DFT results

Q: What does PBEsol give for InZnBr3 (P1)?
A: The a is 6.479 Å, the lattice parameter b is 6.601 Å and the lattice constant c is 8.336 Å.

Task: estimate the r2SCAN result for a Cd-on-In substitution (next to 2 As and 2 P) in ordered In0.6Ga0.4P0.8As0.2 (I-4m2, #119) (sublattice concentration 1/9).
Answer: a 4.035 Å, lattice constant c 29.35 Å, average distance from the dopant site to its 4 nearest neighbors 2.572 Å and ΔV_atom/V_atom -0.239 %

Q: What does HSE06 give for a (100) film of ZrCoPt2 (about 8 Å thick ({110} on the underlying tetragonal axes), with Fe for the outermost Co)?
A: The electron work function is 4.32 eV.

Task: estimate the r2SCAN+SOC result for Sc substituting for Y in YNiIn (P31m) (1 in 9) (remark: doubtful: it includes the strain energy of another functional's geometry).
Answer: ΔE_sub 0.21 eV

Task: estimate the optB88-vdW result for a Ga-on-Hg substitution in ordered Cd0.5Hg0.25Zn0.25Te (R3m, #160) (sublattice concentration 1/4) (remark: doubtful: it includes the strain energy of another functional's geometry).
Answer: ΔE_sub -0.09 eV

Task: estimate the r2SCAN result for an Au-on-Zn substitution (site 1 of 3) in Hf6CuZn5 (C2/m, #12) (sublattice concentration 1/10).
Answer: ΔE_sub -0.28 eV

Task: estimate the r2SCAN result for the (1 0 0) surface plane of Ta3Ge2 (P4/mbm, #127) (3.4-Å-thick slab).
Answer: calculated band gap E_g 0.00 eV

Q: What does PBEsol give for Au5Cu2 (C2/c)?
A: The V/N is 15.5 Å^3/atom.

Task: estimate the PBEsol result for CrPdPt3 (Cm, #8).
Answer: electronic DOS in a window of about ±0.4 eV centered on the Fermi energy 1.288 states/eV per atom, spin polarisation in the vicinity of the Fermi level 16.78 %, G_VRH 102.6 GPa, polycrystalline Young's modulus (Hill) 262.4 GPa, largest local magnetic moment (spin contribution) 1.709 μ_B and ΔE_mix vs. I4/m CrPd4 and I4/m CrPt4 -10.78 meV atom⁻¹

Task: estimate the r2SCAN result for Ca2ZrSnP3N (Pm).
Answer: calculated band gap E_g 0.00 eV

Task: estimate the r2SCAN+D3(BJ)-ATM result for Hf3ZrO2 (Imma).
Answer: calculated band gap E_g 0.00 eV

Q: What does MVS give for the (10-10) surface plane of PtAu (P63/mmc, #194) (14.5-Å-thick slab)?
A: The electronic DOS in a window of about ±0.4 eV centered on the Fermi energy is 0.592 states/eV per atom.

Q: What does rVV10 give for a Ni-on-In substitution (3-fold site) in In3Se4 (R-3m, #166) (sublattice concentration 1/12) (remark: doubtful)?
A: The total magnetization of the cell is 1.35 μ_B.

Task: estimate the r2SCAN result for Sn11Si (C2).
Answer: electron effective mass m* 0.07 m_0

Task: estimate the HSE06 result for chromium (Im-3m, #229).
Answer: electronic DOS in a window of about ±0.2 eV centered on the Fermi energy 0.422 states/eV per atom and average Fermi velocity 7.495 10⁵ m/s

Task: estimate the HSE06 result for a neutral Cd vacancy in KCdFCl2 (P21/m) (30-atom cell).
Answer: calculated largest spacing between adjacent energy levels near the Fermi level 4.013 eV and calculated E_LUMO − E_HOMO 4.013 eV

Task: estimate the PBEsol result for Ti8Al2CN3O2 (Cm, #8).
Answer: V/N 11.3 Å^3/atom

Task: estimate the PBEsol result for Cu7Ag (P-6m2, #187).
Answer: electronic DOS in a window of about ±0.4 eV centered on the Fermi energy 0.339 states/eV per atom, largest normal-mode wavenumber at the simulation cell's Brillouin-zone center 252.9 cm⁻¹ and mixing energy relative to Ag and Cu in the P63/mmc structure 52.37 meV atom⁻¹

Q: What does PBEsol give for the (0 0 1) surface plane of rock-salt gadolinium phosphide (11.3-Å-thick slab)?
A: The electron work function is 3.96 eV.

Task: estimate the PBEsol result for a neutral W vacancy in WPd6In (P4/mmm) (32-atom cell).
Answer: electronic DOS in a window of about ±0.4 eV centered on the Fermi energy 0.458 states/eV per atom

Q: What does r2SCAN+rVV10 give for the (11-20) surface of CsNiBr3 (P63/mmc) (11.1 Å film) (remark: doubtful: it includes the strain energy of another functional's geometry)?
A: The γ_surf is 0.25 J/m^2.

Q: What does HSE06 give for In substituting for Al in MnAl (Pm-3m) (1 in 16)?
A: The electronic DOS in a window of about ±0.4 eV centered on the Fermi energy is 0.303 states/eV per atom, the spin polarisation in the vicinity of the Fermi level is -36.47 %, the total magnetization of the cell is 53.41 μ_B and the largest local magnetic moment (spin contribution) is 3.502 μ_B.

Q: What does MS-B86bl give for a 2D sheet of ordered CrSeCl0.5I0.5 (Pmm2, #25) (2-layer-thick film)?
A: The magnetic moment per atom is 1.00 μB/atom.

Q: What does PBEsol give for a Ge-on-As substitution (next to 1 As, 2 Co and 1 Fe) in FeCoAs4 (P2/m, #10) (sublattice concentration 1/16)?
A: The a is 5.213 Å, the lattice parameter b is 2.885 Å, the lattice constant c is 5.890 Å, the average distance from the dopant site to its 4 nearest neighbors is 2.408 Å and the ΔV_atom/V_atom is -0.305 %.

Q: What does r2SCAN give for a neutral S-on-Pd antisite defect in PdGeS (Pca21, #29) (cell size N_atoms = 24)?
A: The calculated largest spacing between adjacent energy levels near the Fermi level is 0.282 eV and the calculated E_LUMO − E_HOMO is 0.282 eV.

Task: estimate the BLYP result for a neutral missing Sc atom in ordered Sc0.25Ga0.5Al0.25N (Cmmm, #65) (32-atom host supercell, chemical potentials taken from the elemental phases) (remark: doubtful: it includes the strain energy of another functional's geometry).
Answer: E_f 7.21 eV

Q: What does PBEsol give for the (110) surface of Hf4CN3 (P4/mmm) (4.5 Å film)?
A: The electron work function is 2.98 eV.

Q: What does r2SCAN give for Cr3Mo3Ge2 (R32) (remark: doubtful)?
A: The ΔE_mix vs. Pm-3n Cr3Ge and Pm-3n Mo3Ge is 44.72 meV atom⁻¹.

Q: What does optB88-vdW give for a neutral missing C atom (next to 6 Hf) in HfNbCSn (P-3m1, #164) (cell size N_atoms = 32)?
A: The electronic DOS in a window of about ±0.4 eV centered on the Fermi energy is 0.461 states/eV per atom.

Task: estimate the HISS+SOC result for the (11-20) surface plane of TaVMoC2 (R3m, #160) (7.6-Å-thick slab) (remark: doubtful: it includes the strain energy of another functional's geometry).
Answer: γ_surf 3.30 J/m^2

Q: What does SevenNet-0 (machine-learned potential) give for the (0 1 0) surface plane of ordered GaP0.8Sb0.2 (Cm, #8) (3.9-Å-thick slab)?
A: The γ_surf is 0.48 J/m^2.

Q: What does LDA give for Bi substituting for Sr in Sr2SnO4 (Cmce) (1 in 8)?
A: The calculated largest spacing between adjacent energy levels near the Fermi level is 2.401 eV and the calculated E_LUMO − E_HOMO is 0.000 eV.
Experimentally, undoped Sr2SnO4 (Cmce) has an optical gap of 4.6 eV (roughly, at an unstated temperature, by optical absorption).